Q: What does r2SCAN give for BaTi3Ga5 intermetallic [No. 123] (remark: the magnetic order is undecided)?
A: The largest atom-resolved magnetic moment is 1.04 Bohr magnetons, the magnetization is 0.10 T, the abs(P(E_F)) is 7 % and the E(lowest non-FM order) − E(FM) is 0.0 meV per magnetic atom.

Q: What does r2SCAN give for Cr4NiGa3 intermetallic [No. 115]?
A: The volume per atom is 13.9 Å³/atom.

Task: estimate the r2SCAN+U+rVV10 result for magnesium manganese tin oxide (Mg2MnSnO6) [No. 2] (remark: the magnetic order is undecided).
Answer: net magnetic moment μ 0.00 μB per atom

Q: What does r2SCAN+rVV10 give for Nb2O7Si [No. 4]?
A: The volume per atom is 13.2 Å³/atom.

Q: What does r2SCAN+U give for CrMgMn5O24P6 [No. 1]?
A: The volume per atom is 12.1 Å³/atom.

Task: estimate the r2SCAN+U result for CaLa3Mn2NbO12Ti [No. 1].
Answer: incompressibility 154 GPa

Q: What does r2SCAN give for manganese nickel silicide (Mn3NiSi) [No. 198]?
A: The ΔH_f is -0.33 eV/atom.

Task: estimate the HSE06 result for radium barium iridium oxide (Ra2BaIrO6) [No. 2].
Answer: calculated E_g^dir 1.95 eV

Q: What does HSE06 give for zinc indium sulfide (ZnIn2S4) [No. 82]?
A: The calculated band gap is 2.65 eV.
Measurements on ZnIn2S4 (phase not stated) find an optical gap of 2.58 eV (powder, direct Tauc plot, solvothermal in ethylene glycol at 120 C, diffuse reflectance).

Q: What does r2SCAN+rVV10 give for ordered Mg0.5Cd0.5Se [No. 122]?
A: The ΔH_f is -1.09 eV/atom.

Task: estimate the r2SCAN result for CsClO4 [I-4].
Answer: net magnetic moment μ 0.00 μB per atom

Task: estimate the r2SCAN result for Mo4Si [Pccm].
Answer: ΔH_f -0.23 eV/atom

Q: What does r2SCAN give for AlO4P [No. 3]?
A: The r2SCAN high-frequency relative permittivity is 2.29.
In experiments on AlO4P (P3221), the electronic permittivity is 2.32 (in the basal plane, optical value quoted from Weber's handbook).

Q: What does HSE06 give for Ag11Au5Te8 [C2]?
A: The calculated E_g^dir is 0.65 eV.

Q: What does HSE06 give for silver cadmium aluminum oxide (Ag3Cd2Al3O8) [No. 81]?
A: The calculated band gap is 1.67 eV.

Task: estimate the r2SCAN+U result for hafnium tungsten oxide (HfW4O12) [No. 139].
Answer: net magnetic moment μ 0.00 μB per atom

Task: estimate the r2SCAN result for Sr3ZnSb3 [P-1] (no spin).
Answer: ΔH_f -0.97 eV/atom

Q: What does r2SCAN+rVV10 give for AuGe2RhS6 [No. 15]?
A: The D_calc is 5.01 g/cc, the E_hull (compound itself excluded from the hull) is 62 meV atom⁻¹ and the cohesive energy (E_coh) is 3.99 eV/atom.

Task: estimate the r2SCAN+rVV10 result for vanadium telluride (VTe2) [No. 205].
Answer: volume per atom 25.6 Å³/atom
Experimentally, VTe2 (C2/m) has a volume of 24.47 Å³/atom (diffraction).

Task: estimate the HSE06, with r2SCAN's spin-orbit correction result for silver magnesium tin selenide (Ag2MgSnSe4) [No. 121].
Answer: calculated energy gap of the cell's light-absorbing material 0.97 eV

Task: estimate the r2SCAN result for Ba2GeSiP4 [P-1].
Answer: volume per atom 26.0 Å³/atom

Q: What does r2SCAN+rVV10 give for F3Hg3O2Tl(11-20) [No. 186]?
A: The surface energy σ is 0.25 J/m^2.

Task: estimate the r2SCAN result for GeLa2MgO6 [No. 2].
Answer: D_calc 6.60 g/cc, E_hull (compound itself excluded from the hull) 46 meV atom⁻¹ and cohesive energy (E_coh) 6.11 eV/atom

Q: What does r2SCAN give for aluminum zirconium oxide (Al2ZrO5) [No. 59]?
A: The incompressibility is 164 GPa.

Q: What does r2SCAN+rVV10 give for gallium aluminum sulfide (GaAlS3) [No. 164] (NM calculation)?
A: The calculated band gap is 0.00 eV.

Task: estimate the r2SCAN+rVV10 result for Sb7Se13Ta [No. 160] (NM calculation).
Answer: ΔH_f -0.27 eV/atom

Task: estimate the r2SCANh result for orthorhombic LaO3Ti.
Answer: calculated E_g^dir 1.38 eV, D_calc 6.26 g/cc and E_hull (compound itself excluded from the hull) -43 meV atom⁻¹
Experimentally, it has a band gap of 0.2 eV (orthorhombic perovskite, Mott gap).

Q: What does PBEsol+DMFT at 600 K with a fixed double counting give for hafnium manganese carbide (Hf3Mn3C) [No. 227] (double counting: fixed, bands: pbesol, kelvin: 600)?
A: The smaller of the magnetic-ion shares of the valence and conduction band edge states in DMFT, taken as 0 when no gap exists or a wide band sets it is 0.00 %.

Q: What does r2SCAN give for lanthanum yttrium copper oxide (La2YCuO5) [No. 12]?
A: The volume per atom is 17.4 Å³/atom.

Q: What does r2SCAN give for ruthenium silicide (RuSi3) [No. 2]?
A: The ΔH_f is -0.29 eV/atom.

Task: estimate the r2SCAN result for GeMnN2 [No. 26].
Answer: volume per atom 11.7 Å³/atom

Q: What does r2SCAN+U+rVV10 give for gold vanadium chloride (AuVCl6) [No. 148]?
A: The ΔH_f is -0.90 eV/atom.